According to DFT (LDA), ruthenium monosilicide (RuSi) in P2_13 (on the lattice of NiSi) has a calculated smallest direct gap of 0.278 eV. When unstrained RuSi (P213) is measured, the band gap is 0.26 eV (electrical transport).
According to SevenNet-l3i5 (machine-learned potential), MgZnO2 in P3m1 (-1% uniaxial strain along [0001]) has a lowest optical phonon at the zone centre (negative if imaginary) of 130.9 cm⁻¹.
At the TPSS level, Ti4CN3 in Pm-3m shows a volume of 9.7 Å³/atom.
According to DFT-PBE, SnGe2 in P-6m2 (+1% biaxial strain in the (0001) plane) has a lattice constant a of 4.315 Å, a lattice constant c of 21.08 Å, a density of 5.158 g/cm³, a mean distance to the nearest neighbour of 2.579 Å, a shortest distance from Ge to its first shell of neighbours of 2.506 Å and a longest distance from Ge to its first shell of neighbours of 2.706 Å.
According to PET-OMat-S (machine-learned potential), bismuth scandate (BiScO3) in R3c has a volume of 14.1 Å³/atom. In the lab, BiScO3 (C2) shows a volume of 13.73 Å³/atom (diffraction).
According to PET-MAD-S 1.6 (machine-learned potential), Pb2SSe in Fd-3m has a formation energy of -0.69 eV/atom.
According to MACE-MPA-0 (machine-learned potential), NaScHfTiO6 in F-43m (remark: without LO-TO splitting) has a highest zone-center phonon of 911 cm-1.
At the DFT-PBEsol level, Sr2ZrPbO6 in Fm-3m shows a bulk modulus of 146 GPa.
According to DFT-PBEsol, strontium aluminum niobate (Sr2AlNbO6) in P4/mmm (-1% biaxial strain in the (100) plane) (remark: doubtful) has an electron effective mass of 0.39 m_e.
According to PBE+D3, silica (SiO2) in Ima2 (+1.5% biaxial strain in the (001) plane, other dimensions held) (remark: doubtful) has a hole mass (harmonic mean over directions) of 4.410 m_e.
At the DFT-PBEsol level, w-boron nitride shows a calculated band gap of 4.95 eV. In experiments on BN (hexagonal, P63/mmc), the band gap is 5.96 eV (indirect).
At the GW (G₀W₀@PBE) level, HfZrO4 in P4/mmm shows a calculated band gap of 4.79 eV.